First-principles data

[GGA-PBEsol] PdNi2AsTe (P21/m): formation energy = -0.32 eV/atom
[GGA-PBEsol] TaIr2Al5 (I4/mmm): lowest optical phonon at the zone centre (negative if imaginary) = 98.66 cm⁻¹
[GGA-PBEsol] YCoZn4 (F-43m), 7.5 GPa: electron effective mass = 0.82 m_e
[HSE] LiAuCl2 (R-3m): density = 5.064 g/cm³, mean distance to the nearest neighbour = 2.354 Å, lattice constant a = 3.794 Å, lattice constant c = 21.68 Å, mean distance from the Cl site to its first shell of neighbours = 2.285 Å
[r²SCAN] Mg2Hg3ZnS6 (P3m1), 1 GPa: electron effective mass = 0.14 m_e
[rVV10] C6H5BrN2 (P-1): volume = 12.1 Å³/atom
[HSE06+D3] C2N2O (Cmce): density = 1.260 g/cm³, mean distance to the nearest neighbour = 1.182 Å, lattice constant a = 8.187 Å, lattice constant b = 6.905 Å, mean distance from the O site to its 2 nearest neighbours = 1.305 Å
[PET-OMat-S (machine-learned potential)] Pd2Pb (P63/mmc): bulk modulus = 112 GPa
[PET-OMat-S (machine-learned potential)] Al2HfVN4 (R3m): formation energy = -1.26 eV/atom
[GGA-PBEsol] KCaClBr2 (Cmcm): bulk modulus = 22 GPa
[LAK] Ga7N3Sb2As2 (P1): median energy of the optical transitions = 4.194 eV
[GGA-PBEsol] NaTiS2 (P-3m1): volume = 17.6 Å³/atom [observed: NaTiS2 (R-3m): volume = 17.87 Å³/atom (diffraction)]
[LDA] Ba2PtCu (R3m): volume = 33.3 Å³/atom
[GW (G0W0 from r²SCAN)] ordered Cs0.5Na0.5O (C2/c): theoretical band gap = 4.08 eV
[HSE] Ti4CoAl3 (Cm), (001) biaxial strain, ε = +1%: theoretical band gap = 0.00 eV
[r²SCAN] Mg2Y2Pt3 (R-3m): density = 9.314 g/cm³, mean distance to the nearest neighbour = 2.711 Å, lattice constant a = 4.813 Å, lattice constant c = 21.64 Å, mean distance from the Y site to its 13 nearest neighbours = 3.151 Å
[PET-OMAD-S (machine-learned potential)] Nb2WMo4 (Fmm2): bulk modulus = 230 GPa
[optB88-vdW] C18H10F2N2Se4 (P-1): density of states within about 0.4 eV of the Fermi level = 0.094 states/eV per atom
[GGA-PBEsol] BaTaNO2 (Imma): hole mass (harmonic mean over directions) = 0.249 m_e
[PET-OMAD-S (machine-learned potential)] AgInSe2 (R-3m), -1% strain applied along the [11-20] axis: energy relative to the unstrained cell = 0.446 meV/atom, uniaxial stress, positive in tension = -0.646 GPa
[GGA-PBEsol] SrLaAg2Si2 (Pmma): volume = 23.5 Å³/atom
[GGA-PBEsol] BaNa2GeSSe3 (P1): formation energy = -1.13 eV/atom
[GGA-PBEsol] ZnTe (P6422), -3.6% biaxial strain in the (11-20) plane: electron effective mass = 0.05 m_e [observed: unstrained ZnTe (F-43m): electron mass = 0.12 m_e (weighted average over directions)]
[LDA] Co4Pt5Cd (P4/mmm), on the lattice of Co4Pt5Zn: magnetic moment = 0.84 μB/atom
[r²SCAN+rVV10] Ga2B4N5P (P3m1): volume = 10.3 Å³/atom
[rVV10] VMo3S7Se (P3m1), at the lattice parameters of NbMo3S7Se: magnetic moment = 0.07 μB/atom
[HSE] Pd2Cd (C2/m), at the lattice parameters of Pd2In: theoretical band gap = 0.00 eV
[MEAM (force field)] Pt7Ni4 (P-1), +2% biaxial strain in the (010) plane, other dimensions held: energy relative to the unstrained cell = 16.89 meV/atom, mean in-plane stress, positive in tension = 9.352 GPa
[GGA-PBEsol] Nb2PdSe4 (C2/m): volume = 19.2 Å³/atom
[r²SCAN+D3(BJ)] hexagonal close-packed Al, +1.6% axial strain along [0001] at fixed cross-section: density of states within about 0.2 eV of the Fermi level = 0.385 states/eV per atom, mean Fermi velocity = 15.14 10⁵ m/s
[HSE] Ba2Bi2O5 (P21/c): theoretical band gap = 2.94 eV
[r²SCAN] Mg4Zn3O7 (R-3m), (0001) biaxial strain, ε = -3%: theoretical smallest direct gap = 3.240 eV